Computed values

orthorhombic Ta₃Co (Cmmm), at 8 GPa by DFT (PBEsol) => volume 15.2 Å³/atom
monoclinic TaNbAs₂ (Pc) by DFT (PBEsol) => volume 17.1 Å³/atom
tetragonal AuAlSe₂ (I4̄2d) by DFT (PBEsol) => volume 23.8 Å³/atom
cubic LiTiCoSn (F4̄3m) by optPBE-vdW => volume 14.3 Å³/atom
BS (P-3m1) by HSE06+D3 => volume 14.0 Å³/atom
InMnVF6 (P312) by DFT (r2SCAN) => volume 16.5 Å³/atom
CaFeNiSi2 (I-4m2) by hybrid DFT (HSE06) => volume 14.9 Å³/atom
GdRh3Pd2 (P6322) by PBE+U => volume 16.4 Å³/atom
tetragonal Zr₃Au (P4/mmm) by EAM (force field) (remark: doubtful: it relaxed to a cell whose proportions differ from the given one's by over 8%) => volume 22.5 Å³/atom [experimental value: Zr3Au (Pm-3n): volume = 20.64 Å³/atom (diffraction)]
orthorhombic carbon diselenide (Pbcn), at 3 GPa by r²SCAN+D3(BJ) => volume 23.6 Å³/atom
tetragonal SnC₉Si₂ (P4̄m2), +2.4% uniaxial strain along [110] by PET-MAD-S 1.6 (machine-learned potential) => volume 8.7 Å³/atom
rhombohedral lithium metaniobate (R3m) by MACE-MPA-0 (machine-learned potential) => volume 13.1 Å³/atom [experimental value: LiNbO3 (R3c): volume = 10.62 Å³/atom (293 K, diffraction)]
tetragonal Y₂PdCu₃Ga₄ (P4̄m2) by DFT (PBEsol) => volume 16.8 Å³/atom
tetragonal indium(II) selenide (P4₁2₁2) by DFT (PBEsol) => volume 35.7 Å³/atom
orthorhombic ZrCoGe (Pnma), -0.5% biaxial strain in the (001) plane by hybrid DFT (HSE06) => volume 15.1 Å³/atom
HfSn3TeS7 (Pm) by r²SCAN+D3(BJ) => volume 24.4 Å³/atom
L12 Pd3Sn (Pm-3m) by rSCAN => volume 16.1 Å³/atom [experimental value: volume = 15.61 Å³/atom (diffraction)]
monoclinic CuZnP₂O₇ (C2) by DFT (PBEsol) => volume 10.9 Å³/atom
Ir8Ni (I4/mmm), +1.5% uniaxial strain along [100] by GFN1-xTB (tight binding) => volume 15.2 Å³/atom
monoclinic Cd₃Zn₃SeTe₅ (P2/m) by DFT (PBEsol) => volume 24.0 Å³/atom
monoclinic Sc₂HfZr₃Al₆ (C2) by PET-MAD-S 1.6 (machine-learned potential) => volume 19.1 Å³/atom
Pt5Cu2Al7 (Cmmm), -2.4% biaxial strain in the (001) plane by SOGGA => volume 13.6 Å³/atom
CaEu2Al6Ge6 (P-31m) by MACE-MPA-0 (machine-learned potential) => volume 22.2 Å³/atom
Ag2MgSnS4 (I-42m) by PET-OMat-S (machine-learned potential) => volume 24.4 Å³/atom